Computed values

We ran hybrid DFT (HSE06) on ordered Hf0.5Ti0.5O2 [I-4m2] and found that its theoretical smallest valence-to-conduction band separation at the same k-point is 4.06 eV, its theoretical Eg (with SOC) is 3.77 eV and its theoretical direct gap Eg,dir with spin-orbit coupling included is 4.04 eV. In the lab, Hf0.5Ti0.5O2 (orthorhombic, Pbcn) shows an optical gap of 3.42 eV (nanostructure, nanocrystalline sputtered film, allowed indirect transition, optical transmission).
When MnRb2F5 [P4/mmm] is calculated with hybrid DFT (HSE06), the theoretical smallest valence-to-conduction band separation at the same k-point is 4.11 eV.
We ran r2SCAN+rVV10 on Cs4HBrCl2 [P2/m] and found that its theoretical smallest valence-to-conduction band separation at the same k-point is 3.60 eV.
When LaSr2F7 [R3m] is calculated with DFT (r2SCAN), the theoretical smallest valence-to-conduction band separation at the same k-point is 5.89 eV.
When SrCr2SnO6 [R3] is calculated with hybrid DFT (HSE06), the theoretical smallest valence-to-conduction band separation at the same k-point is 3.90 eV and the theoretical Eg (with SOC) is 3.57 eV.
We ran hybrid DFT (HSE06) on HoSI [Pmmn] (remark: 4f levels left out) and found that its theoretical smallest valence-to-conduction band separation at the same k-point is 3.47 eV, its theoretical Eg (with SOC) is 3.28 eV and its theoretical direct gap Eg,dir with spin-orbit coupling included is 3.28 eV.
We ran hybrid DFT (HSE06) on GaCs2Sb2 [Pnma] and found that its theoretical smallest valence-to-conduction band separation at the same k-point is 1.53 eV, its theoretical Eg (with SOC) is 1.50 eV and its theoretical direct gap Eg,dir with spin-orbit coupling included is 1.51 eV.
When AlPbIO6 [P312] is calculated with hybrid DFT (HSE06), the theoretical smallest valence-to-conduction band separation at the same k-point is 3.54 eV, the theoretical Eg (with SOC) is 3.25 eV and the theoretical direct gap Eg,dir with spin-orbit coupling included is 3.44 eV.
We ran hybrid DFT (HSE06) on VAlO3 [P1] and found that its theoretical smallest valence-to-conduction band separation at the same k-point is 2.25 eV.
We ran DFT (r2SCAN) on InScZnS3 [Cmcm] and found that its theoretical smallest valence-to-conduction band separation at the same k-point is 1.76 eV.
When C22H10F6 [P21/c] is calculated with r2SCAN+rVV10, the theoretical smallest valence-to-conduction band separation at the same k-point is 2.56 eV.
We ran hybrid DFT (HSE06) on Cu2CsCl3 [Cmcm] and found that its theoretical smallest valence-to-conduction band separation at the same k-point is 3.70 eV and its theoretical Eg (with SOC) is 3.68 eV. In the lab, Cu2CsCl3 (Cmcm) shows an optical gap of 4.33 eV (film, 90 K, optical absorption).
When Fr5H3Br2 [C2/m] is calculated with hybrid DFT (HSE06), the theoretical smallest valence-to-conduction band separation at the same k-point is 3.62 eV, the theoretical Eg (with SOC) is 3.42 eV and the theoretical direct gap Eg,dir with spin-orbit coupling included is 3.60 eV.
We ran hybrid DFT (HSE06) on BiGaSe3 [P21/m] and found that its theoretical smallest valence-to-conduction band separation at the same k-point is 1.24 eV, its theoretical Eg (with SOC) is 0.69 eV and its theoretical direct gap Eg,dir with spin-orbit coupling included is 0.93 eV.
We ran DFT (r2SCAN) on Ac2CsF7 [Cmmm] and found that its theoretical smallest valence-to-conduction band separation at the same k-point is 6.44 eV and its theoretical Eg (with SOC) is 6.25 eV.
When C4H4ClN3 [P21/c] is calculated with r2SCAN+rVV10, the theoretical smallest valence-to-conduction band separation at the same k-point is 2.57 eV.
When Sc2TlF7 [Cmmm] is calculated with hybrid DFT (HSE06), the theoretical smallest valence-to-conduction band separation at the same k-point is 6.46 eV, the theoretical Eg (with SOC) is 6.19 eV and the theoretical direct gap Eg,dir with spin-orbit coupling included is 6.46 eV.
When Mg3PN [P4/mbm] is calculated with hybrid DFT (HSE06), the theoretical smallest valence-to-conduction band separation at the same k-point is 2.28 eV and the theoretical Eg (with SOC) is 2.27 eV.
When MgNaKH4 [Cmcm] is calculated with hybrid DFT (HSE06), the theoretical smallest valence-to-conduction band separation at the same k-point is 4.65 eV and the theoretical Eg (with SOC) is 4.45 eV.
We ran hybrid DFT (HSE06) on AlGa4CuTe8 [P-42m] and found that its theoretical smallest valence-to-conduction band separation at the same k-point is 0.96 eV, its theoretical Eg (with SOC) is 0.72 eV and its theoretical direct gap Eg,dir with spin-orbit coupling included is 0.72 eV.
We ran r2SCAN+U on Na2RaU2O7 [I4/mmm] and found that its theoretical smallest valence-to-conduction band separation at the same k-point is 2.52 eV and its theoretical Eg (with SOC) is 2.04 eV.
We ran r2SCAN+U on CrCaP4O12 [C2/c] and found that its theoretical smallest valence-to-conduction band separation at the same k-point is 2.08 eV.
We ran hybrid DFT (HSE06) on TiMoTe3F [P3m1] and found that its theoretical smallest valence-to-conduction band separation at the same k-point is 1.47 eV and its theoretical Eg (with SOC) is 0.71 eV.
When chalcopyrite magnesium silicon arsenide is calculated with hybrid DFT (HSE06), the theoretical smallest valence-to-conduction band separation at the same k-point is 1.81 eV and the theoretical Eg (with SOC) is 1.77 eV. Experimentally, it has a band gap of 1.83 eV and an optical gap of 1.83 eV (at an unstated temperature).
We ran hybrid DFT (HSE06) on Cu4CaS3 [Cmcm] and found that its theoretical smallest valence-to-conduction band separation at the same k-point is 1.32 eV and its theoretical Eg (with SOC) is 1.04 eV.
When C12H28N12O2 [P-1] is calculated with r2SCAN+rVV10, the theoretical smallest valence-to-conduction band separation at the same k-point is 2.32 eV.
We ran hybrid DFT (HSE06) on Cu2KP2S6 [C2/m] and found that its theoretical smallest valence-to-conduction band separation at the same k-point is 0.44 eV.
When ReCuF6 [P-1] is calculated with hybrid DFT (HSE06), the theoretical smallest valence-to-conduction band separation at the same k-point is 2.21 eV.
When Bi2Ag3K2Rb [R-3m] is calculated with hybrid DFT (HSE06), the theoretical smallest valence-to-conduction band separation at the same k-point is 1.49 eV, the theoretical Eg (with SOC) is 1.10 eV and the theoretical direct gap Eg,dir with spin-orbit coupling included is 1.10 eV.
When CoCa4O6 [R-3c] is calculated with hybrid DFT (HSE06), the theoretical smallest valence-to-conduction band separation at the same k-point is 3.03 eV.
When PuFePbO6 [P-31c] is calculated with r2SCAN+U, the theoretical smallest valence-to-conduction band separation at the same k-point is 1.23 eV and the theoretical Eg (with SOC) is 0.91 eV.
When ordered MnI0.5Br1.5 [P-3m1] is calculated with hybrid DFT (HSE06), the theoretical smallest valence-to-conduction band separation at the same k-point is 3.61 eV and the theoretical Eg (with SOC) is 3.41 eV.